Simulation summary

## YInSnBr6 in P312
HSE06 hybrid DFT results
calculated largest energy gap near the Fermi level: 3.658 eV
calculated HOMO-LUMO gap: 3.658 eV

## calcium pyrotantalate in C2/m, monoclinic
DFT (PBEsol) results
calculated largest energy gap near the Fermi level: 4.573 eV
calculated HOMO-LUMO gap: 4.573 eV

## ordered In₀.₁₂₅Ga₀.₈₇₅P in R3m, rhombohedral, substitutional Si on the Ga site (site 3 of 7), 1-in-21 replacement
HSE06 hybrid DFT results
calculated largest energy gap near the Fermi level: 1.560 eV
calculated HOMO-LUMO gap: 0.000 eV

## Rb4TlF5 in I4
DSH results
calculated largest energy gap near the Fermi level: 8.171 eV
calculated HOMO-LUMO gap: 8.171 eV

## CsK₂CdF₅ in Immm, orthorhombic, neutral missing Cd atom, 36 atoms/cell
r2SCAN+D3(BJ)-ATM results
calculated largest energy gap near the Fermi level: 5.394 eV
calculated HOMO-LUMO gap: 0.000 eV

## Gd₃SbO₇ in Cmcm, orthorhombic, substitutional N on the O site (site 1 of 4), 1-in-28 replacement
HSE06 hybrid DFT results
remark: doubtful
calculated largest energy gap near the Fermi level: 2.170 eV
calculated HOMO-LUMO gap: 2.170 eV
total magnetization of the cell: 83 μ_B
highest spin moment of any atom: 6.848 μ_B

## SrSnS₂ in Cm, monoclinic, substitutional Ba on the Sr site, 12.5% Ba-doped
DFT (PBEsol) results
calculated largest energy gap near the Fermi level: 0.300 eV
calculated HOMO-LUMO gap: 0.300 eV

## SnTiO₃ in P1̄, triclinic, substitutional Ga on the Ti site, 1-in-6 replacement
HSE06 hybrid DFT results
calculated largest energy gap near the Fermi level: 1.607 eV
calculated HOMO-LUMO gap: 0.000 eV
experiment: undoped SnTiO3 (R-3): band gap 1.82 eV (powder, diffuse reflectance)

## Cs₂PdH₂ in I4/mmm, tetragonal
B3LYP results
calculated largest energy gap near the Fermi level: 2.440 eV
calculated HOMO-LUMO gap: 2.440 eV

## tetragonal PTO, substitutional Pt on the Ti site, 1-in-6 replacement
r2SCAN meta-GGA results
calculated largest energy gap near the Fermi level: 2.293 eV
calculated HOMO-LUMO gap: 2.293 eV

## cubic boron arsenide in F4̄3m, cubic, substitutional Zn on the B site, 1-in-16 replacement
HSE06 hybrid DFT results
calculated largest energy gap near the Fermi level: 1.575 eV
calculated HOMO-LUMO gap: 0.000 eV
experiment: undoped BAs (zincblende, F-43m): band gap 1.82 eV

## K4V2O7 in C2/m, Se substituting for O (site 1 of 3), 3.57% Se
HSE06 hybrid DFT results
calculated largest energy gap near the Fermi level: 4.165 eV
calculated HOMO-LUMO gap: 4.165 eV

## CsCr5S8 in C2/m, Cl substituting for S (site 1 of 4), 6.25% Cl
HSE06 hybrid DFT results
remark: not the ground state
calculated largest energy gap near the Fermi level: 1.140 eV
calculated HOMO-LUMO gap: 0.134 eV
total magnetization of the cell: 31 μ_B
highest spin moment of any atom: 3.226 μ_B

## Ti4Pt3NiGe4 in Amm2, neutral Ge vacancy (next to 1 Ni, 3 Pt and 6 Ti), 24-atom cell
DD-r2SCANH results
calculated largest energy gap near the Fermi level: 0.347 eV
calculated HOMO-LUMO gap: 0.000 eV

## Ca₆ZrSe₈ in Fm3̄m, cubic, neutral Zr-on-Ca antisite defect, 30 atoms/cell
HSE06 hybrid DFT results
remark: doubtful: the moment doesn't fit the electron count, so bands are partly filled on this k-mesh
calculated largest energy gap near the Fermi level: 1.710 eV
calculated HOMO-LUMO gap: 0.000 eV
total magnetization of the cell: 1.5 μ_B
highest spin moment of any atom: 0.733 μ_B

## zircon-type scandium vanadate in I4₁/amd, tetragonal
B3PW91 results
calculated largest energy gap near the Fermi level: 4.428 eV
calculated HOMO-LUMO gap: 4.428 eV
experiment: optical gap 3.49 eV (77 K, lowest band of the luminescence excitation spectrum)